formula & symmetry & case & theory & formation energy [eV per atom] & lab value \\
\hline
MgMoO$_{4}$ (magnesium molybdate) & Amm2, #38 & - & HSE06 hybrid DFT & -2.23 & MgMoO4 (monoclinic, C2/m): formation enthalpy = -1400.4 kJ/mol (298 K) \\
BPS4 & I-4 & - & r2SCAN+rVV10 & -0.36 & - \\
CsCl-type IrGa & Pm-3m & - & DFT (PBE) & -0.36 & formation enthalpy = -86.6 kJ/mol (298 K, direct synthesis calorimetry) \\
K$_{2}$CuNiCl$_{6}$ & P2$_{1}$/c, #14 & - & r2SCAN+rVV10 & -1.49 & - \\
Fe$_{2}$CrMoO$_{6}$ & R3, #146 & - & r2SCAN+U & -1.91 & - \\
Os$_{2}$Al$_{3}$ & I4/mmm, #139 & without spin polarization & r2SCAN meta-GGA & -0.56 & - \\
Th3RuPt2Al3 & P-62m & - & r2SCAN meta-GGA & -1.01 & - \\
CaMn$_{2}$O$_{4}$ & Ama2, #40 & - & r2SCAN+U+rVV10 & -2.45 & - \\
Ca$_{4}$IrO$_{6}$ & R$\bar{3}$c, #167 & - & HSE06 hybrid DFT & -2.41 & - \\
NbAuZn & P-6m2 & - & r2SCAN meta-GGA & -0.11 & - \\
Ta$_{2}$Fe$_{3}$Co & P6$_{3}$/mmc, #194 & - & r2SCAN meta-GGA & -0.09 & - \\
CsTaBr$_{6}$ (cesium hexabromotantalate(V)) & F$\bar{4}$3m, #216 & - & r2SCAN+rVV10 & -1.34 & - \\
LaAsS & Pnma, #62 & - & HSE06 hybrid DFT & -1.85 & - \\
ellisite (Tl$_{3}$AsS$_{3}$) & - & - & DFT (PBE) & -0.32 & - \\
LuZnON & P4/nmm, #129 & - & HSE06 hybrid DFT & -1.50 & - \\
Cd3AsI3 & P3m1 & - & r2SCAN+rVV10 & -0.46 & - \\